Crystal & Symmetry & Case & experiment & Functional & Remark & Calculated bandgap energy [eV] \\
\hline
SrInClBr2 & No. 11 & - & - & r2SCAN0 & - & 4.57 \\
ZnO & - & uniaxial strain ε = -1% along [11-20] & unstrained ZnO (P63mc): band gap 3.37 eV (powder, 10 K, photoluminescence) & HISS & - & 3.46 \\
SrMnCoAs2 & No. 22 & - & - & DFT (PBEsol) & - & 0.00 \\
PtNiSi & P4/nmm & - & PtNiSi (P-62m): band gap 0 eV (metallic, no gap) & HSEsol+SOC & - & 0.00 \\
RaCu2Cl6 & No. 71 & using the RaAg2Cl6 cell parameters & - & r2SCAN meta-GGA & - & 0.00 \\
Ni2CuGa & No. 119 & - & - & HSE06 hybrid DFT & - & 0.00 \\
Mg3Te2S & No. 9 & - & - & HISS & - & 3.56 \\
Si2CGe & Fmm2 & -2.4% uniaxial strain along [001], other dimensions held & - & SCAN+rVV10 & - & 0.00 \\
ZrNi2Si2 & No. 139 & -2.25% biaxial strain parallel to (110), zero out-of-plane strain & - & r2SCAN+rVV10 & - & 0.00 \\
K2PdBr4 & I4/mmm & - & K2PdBr4 (P4/mmm): optical gap 1.82 eV (single crystal, 8 K, optical absorption) & r2SCAN meta-GGA & - & 1.55 \\
SrCdO2 & No. 166 & - & - & HSE06 hybrid DFT & - & 3.16 \\
Sb2SnSe5 & P1 & -1.6% biaxial strain in the (001) plane & - & HSE06+D3(BJ) & - & 2.07 \\
HgWO4 & No. 15 & - & - & r2SCAN meta-GGA & - & 2.71 \\
TaWRu4Ir2 & C2/m & - & - & MS-PBEl & - & 0.00 \\
beta-Y2Si2O7 & - & - & - & DSH & - & 8.55 \\
Zr2PdN & No. 166 & using the Ti2PdN cell parameters & - & HSE06 hybrid DFT & - & 0.00 \\
Hf3NbCN3 & No. 123 & - & - & r2SCAN+D3(BJ)-ATM+SOC & - & 0.00 \\
HfZr2BC & No. 15 & - & - & DFT (PBEsol) & doubtful: it relaxed to a cell whose proportions differ from the given one's by over 8% & 0.00 \\
LiInTe2 & No. 164 & under 2 GPa & LiInTe2 (tetragonal, I-42d) at ambient pressure: band gap 1.5 eV (direct) & WC & doubtful: the gap is so narrow that the bands may be crossed or inverted & 0.11 \\
MgCdZnSe3 & No. 8 & - & - & HSE06 hybrid DFT & - & 2.15 \\
zinc-blende CdSe & F-43m & +3% uniaxial strain along [111] & unstrained CdSe (zincblende, F-43m): band gap 1.7 eV (300 K) & PBEsol+SOC & - & 0.20 \\
Nb3Se2Te4 & P3m1 & at 2 GPa & - & rev-vdW-DF2 & - & 0.00 \\
Hf3TaBi2P2 & No. 156 & - & - & HSE06 hybrid DFT & - & 0.00 \\
CdSnSiO5 & No. 15 & uniaxial ε_[001] = -2.4%, ε⊥ = 0 & - & HSEsol & - & 4.21 \\